{"compound": "V5B2Si", "space_group": "I4/mcm, No. 140", "system": "+2% uniaxial strain along [001]", "method": "DFT-r2SCAN", "lattice parameter a [Å]": 5.736, "c-axis lattice parameter [Å]": 10.92, "ρ [g/cm³]": 5.627, "average nearest-neighbor distance ⟨dNN⟩ [Å]": 2.179, "minimum distance from V to its nearest neighbors [Å]": 2.233, "longest V bond length in the first coordination shell [Å]": 2.730, "observed": "unstrained V5B2Si (I4/mcm): a = 5.81, c = 10.79 Å (diffraction)"}